Task: estimate the r2SCAN meta-GGA result for TiAl3O6 [R3].
Answer: net moment 0.10 μB/atom

Q: What does r²SCAN+rVV10 give for LuTiAl₂O₆ [P4/mmm, no. 123]?
A: The net moment is 0.10 μB/atom.

Task: estimate the PBE+D3(BJ) result for TaReS3Se [P3m1].
Answer: net moment 0.06 μB/atom

Task: estimate the DFT (PBEsol) result for NiFe [Fmmm, no. 69] (+2% uniaxial strain along [100], other dimensions held).
Answer: net moment 1.58 μB/atom
In experiments on unstrained NiFe (alloy, Fm-3m), the saturation moment per atom is 1.64 μB (magnetic induction).

Task: estimate the vdW-DF-C09 result for Hf₂ZrCrC₄ [C2/m, no. 12].
Answer: net moment 0.20 μB/atom

Q: What does WC give for NbMn [Cmmm, no. 65]?
A: The net moment is 0.35 μB/atom.

Q: What does PBE+U give for EuPd2Ga [Pnma]?
A: The net moment is 1.78 μB/atom.

Q: What does LAK give for Fe₃HgC [Pm3̄m, no. 221]?
A: The net moment is 1.68 μB/atom.

Task: estimate the DFT (PBEsol) result for Cs₂MnSe₂ [Ibam, no. 72].
Answer: net moment 1.00 μB/atom

Task: estimate the DFT (PBEsol) result for Fe₃Pd [Pm3̄m, no. 221] (remark: not the ground state; doubtful: the cells may be in different spin or electronic states, so their differences needn't come from the stated change).
Answer: net moment 1.93 μB/atom

Q: What does rev-vdW-DF2 give for BaSrRu₂O₆ [Imm2, no. 44] (at 10 GPa)?
A: The net moment is 0.31 μB/atom.

Q: What does revPBE give for Mn2ZrTiO6 [R3] (+1.5% biaxial strain in the (0001) plane)?
A: The net moment is 0.00 μB/atom.